r2SCAN meta-GGA run on BaSr₈MgLa₂ in No. 44 finished: D_calc = 3.180 g/cm³, nearest-neighbor distance averaged over all atoms = 3.931 Å, unit-cell edge length a = 12.34 Å, lattice parameter b = 13.45 Å, c-axis length = 7.177 Å, mean interatomic distance between barium and its 12 nearest neighbouring atoms = 4.194 Å
r2SCAN meta-GGA run on Mg₂RhAu in No. 123 finished: unit-cell edge length a = 3.239 Å, c-axis length = 6.073 Å
r2SCAN meta-GGA run on stannite Ag₂CdGeSe₄, nickel-on-silver substitution, substitution level 1/10 finished: total spin magnetic moment of the cell = 1.074 Bohr magnetons, largest local spin magnetic moment μ_spin = 0.916 Bohr magnetons
GW (G₀W₀@r²SCAN) run on Cu₂CdSiS₄ in No. 31, zirconium-on-cadmium substitution, substitution level 1/4 finished: computed largest E_g near the Fermi energy = 1.481 eV; vs measured: undoped Cu2CdSiS4 (Pmn21): optical gap = 2.52 eV (at an unstated temperature, by diffuse reflectance spectroscopy)
r²SCAN-L run on La2Ir4InAs3 in P-4m2 finished: D(E) averaged from about 0.4 eV below to about 0.4 eV above E_F = 0.502 states/eV per atom
r²SCAN+SOC run on D019 Ni₃Sn finished: D(E) averaged from about 0.4 eV below to about 0.4 eV above E_F = 0.801 states/eV per atom
SevenNet-0 (machine-learned potential) run on NaInGe in No. 216, cadmium-on-sodium substitution, substitution level 1/8 finished: substitution energy E_sub = 0.35 eV
AM05 run on Ti₆Ga₂As in No. 189, (101̄0) surface, film 18.1 angstroms in thickness finished: work function φ = 3.57 eV